r²SCAN+U+rVV10 run on AgMn5Cl12 in C2/m, #12 finished: cell volume per atom = 22.9 Å^3/atom
r²SCAN run on Y3NiSi3 in Imm2, #44 finished: cell volume per atom = 20.4 Å^3/atom
r²SCAN run on Ca2Rh2Zn in Immm finished: cell volume per atom = 20.1 Å^3/atom
r²SCAN run on Pd4Cu7Au in P-3m1 finished: cell volume per atom = 13.2 Å^3/atom
r²SCAN run on Sr2Rh3IrAs4 in P-4m2, #115 finished: cell volume per atom = 18.7 Å^3/atom
r²SCAN run on RhPtAuIn in F-43m finished: cell volume per atom = 16.5 Å^3/atom
r²SCAN run on Ba2GaTaO6 in R-3m, #166 finished: cell volume per atom = 13.8 Å^3/atom
r²SCAN+U run on BaFeNpO5 in C2/c, #15 finished: cell volume per atom = 16.1 Å^3/atom
r²SCAN run on LaAgAu2 in Fm-3m, #225 finished: cell volume per atom = 22.6 Å^3/atom
r²SCAN+rVV10 run on Tl3BrCl2 in Immm, #71 finished: cell volume per atom = 33.5 Å^3/atom
r²SCAN+rVV10 run on Cs4(O2)F3 in C2/c, #15 finished: cell volume per atom = 24.8 Å^3/atom
r²SCAN+rVV10 run on CsLiNp2Te4 in Cmcm finished: cell volume per atom = 35.7 Å^3/atom
r²SCAN run on Ba2PdGa5 in Cmcm, #63 finished: cell volume per atom = 23.8 Å^3/atom
r²SCAN run on BaPd4P2 in Cmmm, #65 finished: cell volume per atom = 19.2 Å^3/atom
r²SCAN run on Sc2Ir2Zn in Immm, #71 finished: cell volume per atom = 17.5 Å^3/atom
r²SCAN run on Na2Cr2SiS6 in C2/m, #12 finished: cell volume per atom = 18.9 Å^3/atom
r²SCAN+rVV10 run on CsSCN in Pnma, #62 finished: cell volume per atom = 25.4 Å^3/atom; vs experimental value: volume = 26.31 Å³/atom (diffraction)
r²SCAN run on SrLa2Sc2O7 in I4/mmm, #139 finished: cell volume per atom = 14.2 Å^3/atom
r²SCAN+rVV10 run on LaInBr in R-3m, #166 finished: cell volume per atom = 32.1 Å^3/atom
r²SCAN+rVV10 run on C12H15F3N4O2Sn in P-1, #2 finished: cell volume per atom = 9.2 Å^3/atom
r²SCAN run on Ta5W4Mn in P4/mmm, #123 finished: cell volume per atom = 16.3 Å^3/atom
r²SCAN run on LiNbIrAl in F-43m finished: cell volume per atom = 14.5 Å^3/atom
r²SCAN+U+rVV10 run on (NH4)2FeCl5·H2O in Pnma finished: cell volume per atom = 11.9 Å^3/atom; vs experimental value: volume = 12.57 Å³/atom (diffraction)
r²SCAN+rVV10 run on Sr3Y3MgS8 in R-3m, #166 finished: cell volume per atom = 24.6 Å^3/atom